Computed values

When Hg₃Br₅F (P-1) is calculated with r2SCAN+rVV10, the electron occupation of the 5d subshell per mercury atom is 9.9, the DOS-weighted average of E − E_VBM over occupied Hg 5d states is -5.60 eV, the electron occupation of the 4p subshell per bromine atom is 5.5, the DOS-weighted average of E − E_VBM over occupied Br 4p states is -1.48 eV, the electron occupation of the 2p subshell per fluorine atom is 5.7 and the DOS-weighted average of E − E_VBM over occupied F 2p states is -3.19 eV.
We ran hybrid DFT (HSE06) on ε-InSe (P-6m2) and found that its calculated energy gap is 1.15 eV. Experimentally, it has a band gap of 1.31 eV (4 K, near-band-edge photoluminescence peak).
We ran DFT (r2SCAN) on the Ag-Zn-Al compound AgZnAl₄ (C2/m) and found that its average Bader charge of Ag is -0.76 e, its average Bader charge of Zn is -0.22 e and its average Bader charge of Al is 0.25 e.
We ran DFT (r2SCAN) on Hf3FeRu4 (P4/mmm) and found that its bulk elastic modulus is 211 GPa.
When ZnNiAl4O8 (R3m) is calculated with hybrid DFT (HSE06), the magnitude of the largest Ni magnetic moment within atomic spheres is 1.69 μ_B.
When the Zr-Mo-Ir compound Zr₂MoIr (Fm-3m) is calculated with DFT (r2SCAN), the reflectance at a wavelength of 450 nm is 58 %, the reflectance at a wavelength of 550 nm is 50 %, the reflectance at a wavelength of 633 nm is 56 % and the reflectance at a wavelength of 650 nm is 57 %.
When Co6Sn5B2 (P-62m) is calculated with DFT (r2SCAN) (remark: metallic, and in good metals electrons carry most of the heat), the bulk-to-shear modulus ratio is 1.76, the longitudinal sound velocity is 5.60 km s⁻¹, the transverse sound velocity is 3.18 km s⁻¹, the Debye-averaged speed of sound is 3.54 km s⁻¹, the ΘD is 439 K and the minimum lattice thermal conductivity is 1.2 W/mK.
We ran DFT (r2SCAN) on the Zr-Ti-Rh compound Zr₂Ti₃Rh (R-3m) and found that its electric field gradient Vzz at Zr is 6.58 ×10²¹ V/m², its quadrupole asymmetry parameter for zirconium is 0.00, its Zr NQCC (absolute value) is 28.0 MHz, its highest pure quadrupole resonance frequency of zirconium is 8.40 MHz, its electric field gradient Vzz at Ti is -1.77 ×10²¹ V/m² and its quadrupole asymmetry parameter for titanium is 0.84.
When Li7PtO6 (R3) is calculated with DFT (r2SCAN), the net spin moment is 0.07 μB per atom.
When La2Au4Al3Sn (P-4m2) is calculated with DFT (r2SCAN), the first-neighbor distance r(Au–Al) is 2.52 Å, the first-neighbor distance r(Au–Sn) is 2.73 Å and the first-neighbor distance r(La–Au) is 3.40 Å.
We ran r2SCAN+rVV10 on C₁₀H₄CuN₅O₂ (P-1) and found that its E_form is -0.02 eV atom⁻¹.
When scandium aluminum oxide (Sc₃AlO) (Pm-3m) is calculated with DFT (r2SCAN), the electric field gradient Vzz at Sc is -2.26 ×10²¹ V/m², the quadrupole asymmetry parameter for scandium is 0.00, the Sc NQCC (absolute value) is 12.0 MHz, the highest pure quadrupole resonance frequency of scandium is 2.58 MHz, the electric field gradient Vzz at Al is 0.00 ×10²¹ V/m² and the electric field gradient Vzz at O is 0.00 ×10²¹ V/m².